Calculated properties

At the GW (G₀W₀@PBE) level, cubic TaKO3 shows a theoretical minimum direct band gap of 3.960 eV. In experiments on it, the smallest direct gap is 4.15 eV (295 K, spectroscopic ellipsometry).